Within DFT (PBE), hexagonal cesium vanadium trichloride is found to have a V/N of 28.7 Å³ per atom. Measurements on it find a volume of 27.28 Å³/atom (diffraction).

C15 Laves phase Pt2Ba (element: H) was studied in r2SCAN meta-GGA, where its avg. E_bind of interstitial H equals 0.09 eV atom⁻¹, its ΔV/V0 on H insertion equals 56.6 %, its hydrogen uptake in atoms per formula unit equals 6, its energy above competing phases after full H insertion equals 141 meV per atom and its volume expansion per absorbed hydrogen atom equals 6.0 Å3.

Within r²SCAN+U, Co3F8 [No. 2] is found to have a V/N of 12.4 Å³ per atom.

ordered Ba1.5Sr0.5TiReO6 [No. 122] was studied in r2SCAN meta-GGA, where its ΔEf equals -2.88 eV atom⁻¹.

Within DFT (PBE), AlV2B6 [No. 191] is found to have a density ρ of 4.47 g/cm^3, an E_coh of 6.22 eV atom⁻¹ and an electronic density of states at the Fermi level N(EF) of 0.33 per eV per atom.

Within r²SCAN+rVV10, VCl2F2 [No. 13] is found to have a maximum magnetic moment on an individual atom of 0.84 Bohr magnetons, a μ_0M_s of 0.12 T and an energy advantage of parallel spin alignment over the best alternative arrangement of 1 meV per magnetic atom.

SnLiNaTe2 [No. 129] was studied in HSEsol, where its ΔEf equals -0.76 eV atom⁻¹.

BaCdTe2 [I4/mcm] was studied in HSE06 hybrid DFT, where its V/N equals 33.6 Å³ per atom.